Simulation summary

ordered AgGaTe1.5Se0.5 [C2]; r²SCAN+rVV10 and r²SCAN; frequency of the most intense Raman mode: 146 1/cm; percent area of the most intense Raman band: 46; scattering efficiency of the strongest Raman line: 9300 ×10⁻⁹ per cm per sr; combined scattering efficiency of all Raman-active modes: 20000 ×10⁻⁹ per cm per sr; average electronic contribution to the dielectric constant: 9.43
CuInSe2 [I-42m]; r²SCAN+rVV10 (remark: without LO-TO splitting); top zone-centre optical mode: 305 1/cm; vs measured: CuInSe2 (I-42d): highest zone-centre phonon 212 cm⁻¹ (unpolarised far-infrared reflectivity)
Mn3B4 (manganese boride) [Immm]; DFT-PBEsol; resistivity ρa at T = 300 K: 28 micro-ohm cm; 300 K resistivity in the b direction: 34 micro-ohm cm; ρ (I ∥ c) at 300 K: 41 micro-ohm cm; vs measured: resistivity 62 μΩ cm (293 K)
Ba2CaCr2O6 (barium calcium chromium oxide) [I4/mmm], absolute temperature 300 K; r²SCAN+U; v_median of heat carriers along the axis of largest κ: 2.2 km/s; median relaxation time τ of the heat carriers in the direction of maximum thermal conductivity: 8.6 ps
Sr4MnRuO8 (strontium manganese ruthenium oxide) [Cmmm]; r²SCAN+U and HSE06; ion-clamped dielectric constant: 4.68; ionic contribution to the dielectric constant: 16.1; refraction index: 2.16; birefringence: 0.052; normal-incidence reflectance below the band gap: 0.135; αe: 25.3 Å³ per formula unit
NaTbS2 (sodium terbium sulfide) [R-3m]; DFT-r2SCAN; αe: 1.89; polaron binding energy for electrons: 73 meV; conduction-band polaron mass: 0.80 mₑ; Fröhlich electron-phonon coupling parameter for holes: 2.29; polaron binding energy for holes: 88 meV; effective mass of the hole polaron: 1.5 mₑ
Pb2CdUO6 [P21/c], holes; HSE06 + SOC; (S²σ/τ)_max at T = 300 K: 11 ×10¹⁰ W/(m K² s); (S²σ/τ)_max at T = 600 K: 22 ×10¹⁰ W/(m K² s); (S²σ/τ)_max at T = 900 K: 25 ×10¹⁰ W/(m K² s)
BaNpO4(OH)·H2O [P-1], electrons; r²SCAN + SOC (remark: The undoped crystal's own electrons and holes change the coefficient by 10 μV/K or more up to 10¹⁹ per cm³ at 900 K, and the second set's often at heavier doping and lower temperature too. Those values, of which some even have their sign reversed, hang on the gap, and on giving electrons and holes the same relaxation time. r2SCAN usually makes a gap too narrow. HSE06 gives these bands a gap of 3.18 eV; The electrons are so heavy that they may hop rather than move in bands, which the calculation assumes); S (900 K, doping 1e+18 cm⁻³): 820 uV/K; S (900 K, doping 1e+19 cm⁻³): -79 uV/K; S (900 K, doping 1e+20 cm⁻³): -412 uV/K; S (900 K, doping 1e+21 cm⁻³): -218 uV/K
ordered Cd0.5Zn0.5SiP2 [I-4], conduction electrons; r²SCAN + SOC; S (300 K, doping 1e+18 cm⁻³): -429 uV/K; S (300 K, doping 1e+19 cm⁻³): -244 uV/K; S (300 K, doping 1e+20 cm⁻³): -125 uV/K; S (300 K, doping 1e+21 cm⁻³): -38 uV/K
intermetallic Fe7Ir [Im-3m]; DFT-r2SCAN; vibrational contribution to the free energy at 50 K: 39 meV per atom; vibrational contribution to the free energy at 100 K: 37 meV per atom; vibrational contribution to the free energy at 200 K: 24 meV per atom; vibrational contribution to the free energy at 298 K: 0.0 meV per atom; vibrational contribution to the free energy at 600 K: -113 meV per atom; vibrational contribution to the free energy at 1000 K: -323 meV per atom
YBi(PO4)2 [I-4m2]; DFT-r2SCAN; hole Fröhlich mass: 1.1 mₑ; electron effective mass in the Fröhlich model: 1.1 mₑ
SrGe2O5 [Cmce]; DFT-r2SCAN; highest lattice vibrational frequency: 897 1/cm; mean phonon frequency: 386 1/cm; Debye characteristic temperature from the first moment of the phonon spectrum: 740 K; width of the widest forbidden frequency range between phonon bands: 7 1/cm; ZPVE: 71.7 meV per atom; constant-volume specific heat (Cv, 298 K): 0.469 J/g·K
TeOF2 [P21]; r²SCAN+rVV10 and r²SCAN; position of the strongest infrared absorption band: 674 1/cm; IIR of the strongest band: 404 km/mol; ΣI_IR: 2198 km/mol; ωLO,max: 819 1/cm
Ca5GeSe6 [C2/m], conduction electrons; HSE06 + SOC; S (900 K, doping 1e+18 cm⁻³): -634 uV/K; S (900 K, doping 1e+19 cm⁻³): -436 uV/K; S (900 K, doping 1e+20 cm⁻³): -242 uV/K; S (900 K, doping 1e+21 cm⁻³): -78 uV/K
Er2CdS4 (erbium cadmium sulfide) [Fd-3m], absolute temperature 600 K; DFT-r2SCAN; phononic part of the thermal conductivity: 3.0 W/(m K); isotopically pure κph: 3.0 W/(m K); lattice thermal conductivity at a crystallite size of 100 nm: 1.7 W/(m K); phononic thermal diffusivity: 1.8 mm²/s; constant-volume heat capacity: 1.64 MJ/(m³ K); Cv-weighted anharmonic phonon linewidth as % of frequency: 3.8
Tl2SnS3 (thallium tin sulfide) [C2/m]; r²SCAN+rVV10; energy above the convex hull: 18 meV per atom; crystal binding energy relative to isolated atoms: 3.40 eV/atom; mass per unit volume: 6.36 g/cm³; formation energy with SOC: -0.449 eV/atom; vs measured: density 6.3 g/cm³ (monoclinic, calculated from lattice parameters, X-ray density)
Bi4V2O11 (bismuth vanadium oxide) [Cm], conduction electrons; r²SCAN + SOC; S (300 K, doping 1e+18 cm⁻³): -496 uV/K; S (300 K, doping 1e+19 cm⁻³): -301 uV/K; S (300 K, doping 1e+20 cm⁻³): -132 uV/K; S (300 K, doping 1e+21 cm⁻³): -54 uV/K
ErAgGe [P-62m], electrons; r²SCAN + SOC (remark: The undoped crystal's own electrons and holes change the coefficient by 10 μV/K or more up to 10²⁰ per cm³ at 300 K, up to 10²¹ at 600 K and up to 10²¹ at 900 K, and the second set's often at heavier doping and lower temperature too. Those values hang on the overlap, and on giving electrons and holes the same relaxation time. r2SCAN can close a real gap. In the DFT code and without spin-orbit coupling, HSE06 gives these bands no gap); S (300 K, doping 1e+18 cm⁻³): -17 uV/K; S (300 K, doping 1e+19 cm⁻³): -18 uV/K; S (300 K, doping 1e+20 cm⁻³): -19 uV/K; S (300 K, doping 1e+21 cm⁻³): -12 uV/K
RbBi(SCN)4 [P21212]; DFT-r2SCAN (remark: signs depend on the cell's orientation); EO coefficient r63: -8.59 pm/V; EO coefficient r52: -7.81 pm/V; EO coefficient r41: -3.30 pm/V
Ba2CuIrO6 [I4/m]; DFT-r2SCAN; 1D u_rms(Ba) at 0 K: 0.036 Å; 1D u_rms(Cu) at 0 K: 0.042 Å; 1D u_rms(Ir) at 0 K: 0.026 Å; 1D u_rms(O) at 0 K: 0.061 Å
Sm2O2(CN2) [P-3m1]; DFT-r2SCAN (remark: 4f levels left out); energy above the convex hull: 0.0 meV per atom; mass per unit volume: 5.90 g/cm³
ScFe2Si2 (scandium iron silicide) [Pbcm], absolute temperature 300 K; DFT-r2SCAN; single-grain lattice thermal conductivity κl (a axis, 100 nm grain): 8.0 W/(m K); b-axis lattice thermal conductivity of a single 100 nm grain: 9.0 W/(m K); c-axis lattice thermal conductivity of a single 100 nm grain: 14 W/(m K)
Ho2Sn2O7 [Fd-3m]; DFT-r2SCAN (remark: 4f levels left out); computed energy gap: 3.59 eV
RbAlSe2 [Fddd]; r²SCAN+rVV10; 1D u_rms(Rb) at 0 K: 0.060 Å; 1D u_rms(Al) at 0 K: 0.054 Å; 1D u_rms(Se) at 0 K: 0.051 Å
CaBi3O6 (calcium bismuth oxide) [R-3]; DFT-r2SCAN (remark: has imaginary modes; may be too low, without LO-TO splitting); highest lattice vibrational frequency: 529 1/cm
ordered Zr0.125Ti0.875N [Fm-3m]; DFT-r2SCAN; critical temperature for superconductivity with Coulomb parameter μ* = 0.10: 17 K; critical temperature for superconductivity with Coulomb parameter μ* = 0.16: 10 K
Pr2(C2O4)(HPO3)2·4H2O [P-1]; DFT-r2SCAN (remark: The zero-point shift is larger than 1.5 eV, far beyond any that we have tested, so it's doubtful; By 300 K the gap moves by over half of itself, which is too much for a theory of second order); square root of the 1D mean-square displacement of P at 0 K: 4.7 pm; square root of the 1D mean-square displacement of P at 300 K: 10.2 pm; square root of the 1D mean-square displacement of Pr at 0 K: 3.4 pm; square root of the 1D mean-square displacement of Pr at 300 K: 9.0 pm
hexagonal CuFeO2, absolute temperature 300 K; r²SCAN+U; single-grain lattice thermal conductivity κl (a axis, 100 nm grain): 8.4 W/(m K); b-axis lattice thermal conductivity of a single 100 nm grain: 8.4 W/(m K); c-axis lattice thermal conductivity of a single 100 nm grain: 17 W/(m K)
AgAlCr4S8 (silver aluminum chromium sulfide) [F-43m], absolute temperature 300 K; DFT-r2SCAN; median mean free path of heat carriers: 120 nm; median speed of heat-carrying phonons: 2.9 km/s; median lifetime of heat-carrying phonons: 43 ps
matlockite-type GdOCl, absolute temperature 300 K; DFT-r2SCAN; κL along a: 7.3 W/(m K); phonon thermal conductivity along b: 7.3 W/(m K); κL along c: 1.5 W/(m K)
BaAg2GeTeS3 [P1]; r²SCAN and r²SCAN+rVV10; largest linear electro-optic coefficient: 13.9 pm/V; largest EO figure of merit n³r: 223 pm/V; highest n³r normalized by the relative permittivity in the field direction: 13.3 pm/V
melilite-type La2Be2GeO7; DFT-r2SCAN; root-mean-square displacement of oxygen along the c axis at 298 K: 0.075 Å; u_rms,⊥c(O, 298 K): 0.079 Å